BaMgNH [P63mc] by PBEsol => cell volume per atom 17.5 Å^3/atom
Hf<sub>3</sub>In<sub>2</sub> [R-3m] by AM05 => D(E) averaged from about 0.2 eV below to about 0.2 eV above E<sub>F</sub> 0.962 states/eV per atom
HfSiC2 [R3m], +1.5% uniaxial strain along [0001] by r2SCAN => cell volume per atom 13.2 Å^3/atom
N (elemental nitrogen) [P2<sub>1</sub>], under 1 GPa by LDA => theoretical minimum vertical band gap 6.402 eV [measured: N2 (Pa-3): optical gap = 8.5 eV (film, 6 K, VUV absorption)]